Formula, Symmetry, Method, Volume per atom [Å³ per atom], measured
NbO2, C2/m, r2SCAN, 13.5, NbO2 (I41/a): volume = 11.72 Å³/atom (diffraction)
Pb2WTiO6, C2/m, TM, 12.7, -